Calculated properties

Calculations on Ag2KS3Sb (P-1) with revPBE+D3 yield a theoretical least direct gap of 1.56 eV.
Calculations on omeiite (As2Os) (Pnnm) with r2SCAN+D3 yield a theoretical band gap of 0.81 eV. Experimentally, it has a band gap of 0.9 eV (powder, 300 K, optical reflectance).
Calculations on Cd2EuP2 (P-3m1) with HSE06 hybrid DFT yield a spin moment of Eu of 6.91 μB.
Calculations on xenotime O4PTb with HSE06+D3 (remark: the highest of several in any direction) yield a LO phonon at Γ of 1217 cm⁻¹.